Calculated properties

At the DFT (PBE) level, MgZn3O4 [I-42m] (remark: without LO-TO splitting) shows an ω_max(Γ) of 520 cm-1.

Experimentally, unstrained WS2 (P63/mmc) has a highest zone-centre phonon of 438.3 cm⁻¹ (powder, 300 K, infrared reflectance). According to r²SCAN+rVV10, 2H-tungsten(IV) sulfide (under biaxial strain of -1.5% in the (0001) plane) (remark: without LO-TO splitting) has an ω_max(Γ) of 450 cm-1.